According to r2SCAN meta-GGA, trigonal BaSi$_{2}$ (P$\bar{3}$m1) ((11$\bar{2}$0) biaxial strain, ε = -0.75%) has a lattice constant a of 4.035 Å, a lattice constant c of 5.335 Å, a density of 4.248 g/cm³, a mean distance to the nearest neighbour of 2.711 Å, a shortest distance from Ba to its first shell of neighbours of 3.291 Å and a longest distance from Ba to its first shell of neighbours of 3.308 Å. When BaSi2 (high-pressure form, EuGe2 type, P-3m1) is measured, the density is 4.26 g/cm³. When unstrained BaSi2 (P-3m1) is measured, a = 4.061, c = 5.293 Å (polycrystal, powder XRD). At the r2SCAN meta-GGA level, InGaAl10N10As2 (P1) shows a lattice constant a of 6.180 Å, a lattice constant b of 6.588 Å, a lattice constant c of 8.604 Å, a density of 4.126 g/cm³, a mean distance to the nearest neighbour of 1.937 Å and a shortest distance from In to its first shell of neighbours of 2.184 Å. At the HSE06 hybrid DFT level, bromide of Millon's base (BrHg$_{2}$N) shows a lattice constant a of 6.672 Å, a lattice constant c of 11.30 Å, a density of 7.551 g/cm³ and a mean distance to the nearest neighbour of 2.390 Å. Measurements on it find a = 6.65, c = 11.26 Å (diffraction). At the r2SCAN meta-GGA level, CGaHf$_{2}$ (R3m) (under 8 GPa) shows a lattice constant a of 3.215 Å, a lattice constant c of 20.74 Å, a density of 11.77 g/cm³, a mean distance to the nearest neighbour of 2.393 Å, a shortest distance from Hf to its first shell of neighbours of 2.218 Å and a longest distance from Hf to its first shell of neighbours of 2.254 Å. According to r2SCAN meta-GGA, Fe6IrGa (R-3m) has a lattice constant a of 4.128 Å, a lattice constant c of 20.34 Å, a density of 9.908 g/cm³ and a mean distance to the nearest neighbour of 2.516 Å. At the r2SCAN meta-GGA level, BaMg5Au2 (Immm) shows a lattice constant a of 4.371 Å, a lattice constant b of 8.238 Å, a lattice constant c of 10.95 Å, a density of 5.499 g/cm³ and a mean distance to the nearest neighbour of 2.840 Å. At the r2SCAN meta-GGA level, Al$_{12}$CoPt$_{3}$ (P4/mmm) shows a lattice constant a of 3.860 Å, a lattice constant c of 15.44 Å, a density of 6.984 g/cm³, a mean distance to the nearest neighbour of 2.697 Å, a shortest distance from Pt to its first shell of neighbours of 2.725 Å and a longest distance from Pt to its first shell of neighbours of 2.797 Å. According to HSE06 hybrid DFT, BrI$_{3}$Na$_{2}$Sn (I4mm) has a lattice constant a of 6.196 Å, a lattice constant c of 15.96 Å, a density of 3.388 g/cm³, a mean distance to the nearest neighbour of 2.916 Å, a shortest distance from Sn to its first shell of neighbours of 2.817 Å and a longest distance from Sn to its first shell of neighbours of 3.162 Å. At the DFT (PBEsol) level, MgNNi (P4/mmm) shows a lattice constant a of 3.104 Å, a lattice constant c of 3.539 Å, a density of 4.723 g/cm³ and a mean distance to the nearest neighbour of 1.912 Å. At the r2SCAN meta-GGA level, GeHf$_{3}$Ru$_{3}$Si$_{2}$ (P$\bar{6}$2m) shows a lattice constant a of 6.613 Å, a lattice constant c of 3.753 Å, a density of 11.30 g/cm³ and a mean distance to the nearest neighbour of 2.582 Å. According to r2SCAN meta-GGA, LaNi (Cmcm) ((001) biaxial strain, ε = +2%) has a lattice constant a of 3.899 Å, a lattice constant b of 11.22 Å, a lattice constant c of 4.214 Å, a density of 7.116 g/cm³, a mean distance to the nearest neighbour of 2.797 Å and a shortest distance from La to its first shell of neighbours of 2.952 Å. When LaNi (Cmcm) is measured, a = 3.907, b = 10.81, c = 4.396 Å (on the paper's own axes). At the DFT (PBEsol) level, Co2PtSiGe (Amm2) (at 4 GPa) shows a lattice constant a of 5.080 Å, a lattice constant b of 3.425 Å, a lattice constant c of 7.780 Å, a density of 10.15 g/cm³, a mean distance to the nearest neighbour of 2.351 Å and a shortest distance from Co to its first shell of neighbours of 2.294 Å. According to r2SCAN meta-GGA, AlAs$_{2}$B$_{4}$Sb$_{3}$ (R3m) has a lattice constant a of 3.674 Å, a lattice constant c of 46.70 Å, a density of 5.341 g/cm³ and a mean distance to the nearest neighbour of 2.228 Å. At the r2SCAN meta-GGA level, HfTa4C3N (Cm) (+0.5% uniaxial strain along [100]) shows a lattice constant a of 10.02 Å, a lattice constant b of 4.447 Å, a lattice constant c of 7.065 Å, a density of 14.24 g/cm³, a mean distance to the nearest neighbour of 2.154 Å and a shortest distance from Ta to its first shell of neighbours of 2.124 Å. According to r2SCAN meta-GGA, AuLuSi (P$\bar{6}$m2) (uniaxial strain ε = +1.5% along [0001]) has a lattice constant a of 4.268 Å, a lattice constant c of 7.313 Å, a density of 11.52 g/cm³, a mean distance to the nearest neighbour of 2.650 Å, a shortest distance from Lu to its first shell of neighbours of 2.926 Å and a longest distance from Lu to its first shell of neighbours of 3.656 Å. In the lab, unstrained AuLuSi (P-6m2) shows a = 4.267 Å (single crystal, single-crystal diffractometry). According to HSE06 hybrid DFT, BaCu$_{2}$O$_{2}$ (I4$_{1}$/amd) ((110) biaxial strain, ε = -3%) has a lattice constant a of 5.805 Å, a lattice constant c of 9.761 Å, a density of 6.004 g/cm³, a mean distance to the nearest neighbour of 1.972 Å, a shortest distance from O to its first shell of neighbours of 1.829 Å and a longest distance from O to its first shell of neighbours of 1.829 Å. Measurements on unstrained BaCu2O2 (I41/amd) find a = 5.722, c = 10.064 Å (diffraction).